Calculated properties

Calculations on the (010) surface of TiTa3NbC5 (Imm2, No. 44) (4.4 Å film) with PBE yield a work function Φ of 3.37 eV.

With rev-vdW-DF2, we obtain for the (110) surface of MnFePtNi (P4mm, No. 99) (11.4 Å film) a work function Φ of 4.91 eV.

With PBE, we obtain for a Se-for-I substitution (SeI) in a sheet of In2SbI (25% Se) (remark: doubtful) a work function Φ of 4.75 eV.

With PBEsol, we obtain for the (10-10) surface of Fe3Co3NiPd2 (P31m, No. 157) (15.4 Å film) a work function Φ of 4.54 eV.

Calculations on the (010) surface of GeSiP2 (Cm, No. 8) (8.6 Å film) with r2SCAN yield a work function Φ of 5.08 eV.

Calculations on a 2D form of NbMoS2Se2 (Pm, No. 6) (1 layer) with LDA yield a work function Φ of 5.90 eV.

With rVV10, we obtain for the (110) surface of rock salt TiN (Fm-3m, No. 225) (7.5 Å film) a work function Φ of 3.38 eV. Measurements on TiN (Fm-3m) find a work function of 4.6 eV.

Calculations on Cl substituting for Te (next to 1 Al and 2 In) in a sheet of In2Al2Se3Te3 (1 in 6) with PBE yield a work function Φ of 4.79 eV.

With PBE, we obtain for the (111) surface of Ni3Si (Pm-3m, No. 221) (8.1 Å film) a work function Φ of 4.96 eV.

Calculations on a 2D form of NbSe2 (P6_3/mmc, No. 194) (2 layers) with LDA yield a work function Φ of 5.84 eV. Experimentally, NbSe2 (P63/mmc) has a work function of 5.9 eV.

Calculations on the (100) surface of ZrVP (Pnma, No. 62) (6.6 Å film) with PBEsol yield a work function Φ of 4.60 eV.

With revPBE, we obtain for the (010) surface of HfPtSi2 (Pmn2_1, No. 31) (11.5 Å film) a work function Φ of 3.50 eV.

With WC, we obtain for the (010) surface of CoAgSn2 (Pmn2_1, No. 31) (6.9 Å film) a work function Φ of 4.35 eV.

With PBE, we obtain for the (100) surface of MgFeF4 (Cmmm, No. 65) (10.0 Å film) a work function Φ of 5.43 eV.

Calculations on the (010) surface of Ta2NbCN2 (Amm2, No. 38) (4.6 Å film) with r2SCAN yield a work function Φ of 4.45 eV.

Calculations on the (100) surface of TaNbSe8 (P422) (6.0 Å film) with PBE yield a work function Φ of 4.47 eV.

With PBE, we obtain for the (11-20) surface of SrLa (P-6m2, No. 187) (5.8 Å film) a work function Φ of 2.60 eV.

Calculations on the (010) surface of Sb4S3Te3 (Cm, No. 8) (6.1 Å film) with PBEsol (remark: doubtful) yield a work function Φ of 4.68 eV.

With r2SCAN, we obtain for the (001) surface of AuIn2Sb2 (P2/c, No. 13) (11.4 Å film) a work function Φ of 4.30 eV.

Calculations on the (001) surface of NbPSe (Immm, No. 71) (12.4 Å film) with LDA yield a work function Φ of 5.15 eV.

With RPBE, we obtain for the (11-20) surface of YTaC2 (R-3m, No. 166) (4.9 Å film) a work function Φ of 3.33 eV.

With LDA, we obtain for the (010) surface of B27 TiSi (9.1 Å film) a work function Φ of 4.17 eV.

Calculations on the (11-20) surface of TaW2MoN4 (P3m1, No. 156) (4.3 Å film) with PBE yield a work function Φ of 4.00 eV.

With r2SCAN, we obtain for the (110) surface of RuGe (Pm-3m, No. 221) (17.0 Å film) a work function Φ of 4.83 eV.